[HSE06] rhombohedral LaAlO3 [R-3c]: calculated smallest direct gap = 5.52 eV, ρ_calc = 6.55 g/cc, energy relative to the most stable decomposition products = -44 meV atom⁻¹ [experiment: band gap = 5.6 eV (single crystal, optical measurement), density = 6.532 g/cm³ (perovskite, from unit-cell volume)]
[HSE06] Rb2LuYO4 [Pmma]: calculated smallest direct gap = 5.27 eV
[r2SCAN+rVV10] NaV2HSe2 [Amm2]: calculated smallest direct gap = 0.71 eV
[HSE06] SnGeSe2 [Pmn21]: calculated smallest direct gap = 1.40 eV